Computed values

Q: What does HSE06+D3(BJ) give for neutral V_W in Nb₂WS₅Se in Cm, no. 8 (36-atom cell)?
A: The density of states within about 0.4 eV of the Fermi level is 0.397 states/eV per atom.

Task: estimate the OFR2 result for zircon-type scandium orthovanadate.
Answer: calculated widest gap near the Fermi level 2.721 eV and calculated gap between filled and empty levels 2.721 eV
In the lab, it shows an optical gap of 3.49 eV (77 K, lowest band of the luminescence excitation spectrum).

Q: What does Stillinger-Weber (force field) give for CdZn4SeTe4 in R3m?
A: The shear modulus (Hill average) is 21.92 GPa, the Young's modulus (Hill average) is 57.88 GPa, the elastic constant C11 is 81.48 GPa, the elastic constant C12 is 38.58 GPa, the elastic constant C13 is 37.58 GPa and the elastic constant C33 is 92.55 GPa.

Task: estimate the SCAN+rVV10 result for a (001)-oriented surface of low cristobalite (silicon(IV) oxide) (8.8 Å film).
Answer: ionization energy 8.4 eV
In the lab, SiO2 (amorphous) shows an ionisation energy of 9.4 eV.

Q: What does r²SCAN+SOC give for a neutral Hg-on-S antisite in HgZn3STe3 in P3m1 (32-atom cell, from the pure elements) (remark: doubtful: it includes the strain energy of another functional's geometry)?
A: The defect formation energy is 3.0 eV.

Task: estimate the OFR2 result for Eu₂Hf₂O₇ (europium hafnate) in Fd-3m, no. 227.
Answer: density of states within about 0.4 eV of the Fermi level 0.484 states/eV per atom, spin polarisation near the Fermi level 99.35 % and largest spin moment on one atom 5.841 μB

Q: What does r²SCAN give for a (110)-oriented surface of Ag₂HgGeS₂Se₂ in Fmm2, no. 42 (5.8 Å film)?
A: The surface energy is 0.4 J/m2.

Q: What does vdW-DF3-opt2 give for TaMo₂S₆ in Cm, no. 8?
A: The density of states within about 0.2 eV of the Fermi level is 0.303 states/eV per atom.

Task: estimate the PET-OMat-S (machine-learned potential) result for Zr3N4 in R-3m.
Answer: volume 12 Å³/atom
Measurements on Zr3N4 (I-43d) find a volume of 10.94 Å³/atom (diffraction).

Q: What does r²SCAN give for a freestanding sheet of Pd₅SnSe₂ in I4/mmm, no. 139 (1 layer) (remark: doubtful: it includes the strain energy of another functional's geometry)?
A: The energy of formation is -0.4 eV/atom.

Q: What does r²SCAN give for W_Ta (site 1 of 3) in Ta₆VC₇ in R-3m, no. 166 (5.56% W)?
A: The density of states within about 0.4 eV of the Fermi level is 0.350 states/eV per atom.

Task: estimate the HSE result for Ca_Sn in ilmenite cadmium metastannate in R-3, no. 148 (1 in 8) (remark: doubtful: it includes the strain energy of another functional's geometry).
Answer: substitution energy 2.9 eV

Q: What does r²SCAN+SOC give for L12 Ni₃Ge?
A: The density of states within about 0.4 eV of the Fermi level is 0.647 states/eV per atom.

Task: estimate the PET-OMat-S (machine-learned potential) result for Sr_Rb in Rb₂MnBr₄ in I4/mmm, no. 139 (1 in 8).
Answer: substitution energy -0.2 eV

Task: estimate the HSE result for Ag_Hg in ordered Mg₀.₅Hg₀.₅Te in Pmn2₁, no. 31 (1 in 8).
Answer: substitution energy 0.9 eV

Q: What does LDA (VWN) give for a sheet of ZnTe in R-3m (2 layers)?
A: The calculated band gap is 0.7 eV.
In the lab, bulk ZnTe (F-43m) shows a band gap of 2.3 eV (300 K).

Task: estimate the r²SCAN result for a (110)-oriented surface of LaNiCu₂ in P-1, no. 2 (12.1 Å film).
Answer: density of states within about 0.2 eV of the Fermi level 0.473 states/eV per atom

Task: estimate the GGA-PBEsol result for a (11-20)-oriented surface of ordered Rb₂Se₀.₅Te₀.₅ in R-3m, no. 166 (11.6 Å film).
Answer: surface energy 0.2 J/m2

Q: What does BEEF-vdW give for VWIr2 in Imma?
A: The density of states within about 0.4 eV of the Fermi level is 0.746 states/eV per atom.

Q: What does HSE give for neutral V_Te (next to 4 Hg) in ordered Cd₀.₂₅Hg₀.₅Zn₀.₂₅Te in R3m, no. 160 (32-atom cell)?
A: The calculated widest gap near the Fermi level is 1.323 eV and the calculated gap between filled and empty levels is 1.323 eV.

Task: estimate the PBEsol+D3(BJ) result for Na₂LiPSe₄ in I-4, no. 82.
Answer: calculated smallest direct gap 1.448 eV

Q: What does r²SCAN give for a (010)-oriented surface of V₃W₃Cr₂ in Immm, no. 71 (4.3 Å film)?
A: The mean distance to the nearest neighbour is 2.386 Å, the distance between the film's outermost nuclei is 2.123 Å and the shortest distance between two atoms is 2.266 Å.

Q: What does r²SCAN give for Y substituting for Ti in Ti2C in Fd-3m (1 in 32)?
A: The substitution energy is 1.6 eV.

Q: What does r²SCAN+SOC give for a (100)-oriented surface of Rh₃GeBi₂ in Cmc2₁, no. 36 (11.6 Å film)?
A: The work function is 4.3 eV.

Q: What does HSE give for neutral V_C in Si₄CGe₃ in P-4m2, no. 115 (64-atom cell)?
A: The density of states within about 0.4 eV of the Fermi level is 0.103 states/eV per atom.

Q: What does r²SCAN give for Cl_Br (4-fold site) in Na₂FeBr₄ in Cmmm, no. 65 (1 in 16)?
A: The lattice constant a is 8.573 Å, the lattice constant b is 11.47 Å, the lattice constant c is 3.983 Å, the mean distance from the doped site to its 4 nearest neighbours is 2.682 Å and the change in volume per atom is -0.774 %.

Task: estimate the Stillinger-Weber (force field) result for Cd₂Zn₄S₂TeSe₃ in C2, no. 5.
Answer: bulk modulus 75 GPa

Q: What does LAK give for theta-Al₂Cu in I4/mcm, no. 140?
A: The density of states within about 0.4 eV of the Fermi level is 0.326 states/eV per atom.

Q: What does GGA-PBEsol give for Ti₂Co₃Ga in P-3m1, no. 164?
A: The energy of formation is -0.5 eV/atom.

Task: estimate the GGA-PBEsol result for La₂PdGa in P4/mmm, no. 123.
Answer: energy of formation -0.6 eV/atom

Q: What does r²SCAN give for Ba_Cs (site 2 of 2) in Cs₂GeSe₄ in C2/m, no. 12 (1 in 12)?
A: The lattice constant a is 15.30 Å, the lattice constant b is 7.717 Å, the lattice constant c is 10.08 Å, the mean distance from the doped site to its 10 nearest neighbours is 3.645 Å and the change in volume per atom is -2.059 %.

Q: What does r²SCAN+SOC give for a (001)-oriented surface of TaIr in Pmma, no. 51 (9.6 Å film) (remark: doubtful: it includes the strain energy of another functional's geometry)?
A: The surface energy is 2.4 J/m2.